Within vdW-DF3-opt2, AgSbTeS (C2/m) is found to have an average volume per atom of 27.4 Å³ per atom. Within DFT (r2SCAN), fluorite-type PbF2 is found to have an average volume per atom of 17.3 Å³ per atom. Measurements on it find a volume of 18.02 Å³/atom (diffraction). Al4Co2Mn2B (P4/mmm, tetragonal) was studied in DFT (r2SCAN), where its average volume per atom equals 12.2 Å³ per atom. BiKTe (R-3m, rhombohedral) was studied in optB86b-vdW, where its average volume per atom equals 45.0 Å³ per atom. Within r2SCAN+U, NbMnBaO5 (P-1, triclinic) is found to have an average volume per atom of 13.5 Å³ per atom. Within DFT (r2SCAN), Ga2MnSi3 (Cmmm, orthorhombic) is found to have an average volume per atom of 17.6 Å³ per atom. Gd2Sr2O5 (Pbam, orthorhombic) was studied in DFT (r2SCAN), where its average volume per atom equals 16.0 Å³ per atom. Within r2SCAN+rVV10, SnFe4Se3S2 (P4/nmm, tetragonal) is found to have an average volume per atom of 21.2 Å³ per atom. KCu2Ni2S3 (P4mm) was studied in DFT (r2SCAN), where its average volume per atom equals 16.7 Å³ per atom. Within hybrid DFT (HSE06), GaV2O4 (I-4m2) is found to have an average volume per atom of 10.4 Å³ per atom. HfO (C2/m, monoclinic) (no spin) was studied in DFT (r2SCAN), where its average volume per atom equals 14.0 Å³ per atom. Within DFT (r2SCAN), AlTi2N MAX phase is found to have an average volume per atom of 13.1 Å³ per atom.